Calculated properties

aluminium phosphate tridymite in P63mc, no. 186, (0001)-plane biaxial strain: +1.2% by PBE+D4 → volume 18.1 Å³/atom; vs experiment: unstrained AlPO4 (P3221): volume = 12.88 Å³/atom (298 K, diffraction)
H2MnFeO4 in Pmc21, no. 26, uniaxial strain ε = -0.5% along [010] by DFT-r2SCAN → magnetic moment per atom 0.12 Bohr magnetons per atom
rock-salt zinc(II) oxide, +1.6% biaxial (001) strain at constant perpendicular cell length by WC → computed minimum direct band gap 1.955 eV; vs experiment: unstrained ZnO (wurtzite, P63mc): band gap = 3.2 eV
scheelite hafnium germanate, uniaxial strain ε = -1.5% along [100] by GLLB-SC → computed minimum direct band gap 6.654 eV
Ca-Hg compound CaHg5 in P6/mmm, no. 191 by PET-OMAD-S (machine-learned potential) → frequency of the lowest Γ-point optical mode (negative values denote imaginary frequencies) -32.91 cm-1
WGeSi in Pmc21, no. 26 by PET-OMAD-S (machine-learned potential) → frequency of the lowest Γ-point optical mode (negative values denote imaginary frequencies) 112.4 cm-1
magnesium zinc oxide MgZn4O5 in Cm, no. 8, (100)-plane biaxial strain: +1% by HSE06@PBE → computed energy band gap 2.86 eV; vs experiment: Zn0.8Mg0.2O (alloy, wurtzite, P63mc): optical gap = 3.75 eV (film, 300 K, nominal composition, Mg fraction 0.1725 by EDX, Tauc plot of absorption)
NaBiS2 (sodium bismuth sulfide) in R-3m, no. 166, (0001)-plane biaxial strain: +0.8% by HSE06@PBE → computed energy band gap 2.06 eV; vs experiment: NaBiS2 (alloy, Fm-3m): band gap = 1.4 eV (nanostructure, optical absorption)
molybdenum hafnium phosphide MoHfP2 in P-3m1, no. 164, uniaxial strain ε = +2.4% along [11-20] by DFT-PBE → density of states within about 0.2 eV of the Fermi energy 0.435 states/eV per atom, elastic strain energy 4.984 meV per atom, uniaxial tensile stress (negative in compression) 4.145 GPa
Ni-Pt-Pd compound Ni2PtPd in C2/m, no. 12, (001)-plane biaxial strain: -2% by WC → computed energy band gap 0.00 eV
Be2BiBr in P3m1 by DFT (LDA) → computed energy band gap 0.00 eV
lithium zinc cadmium arsenide Li4ZnCd3As4 in P-43m, no. 215, at p = 6 GPa by DFT-r2SCAN → computed minimum direct band gap 0.865 eV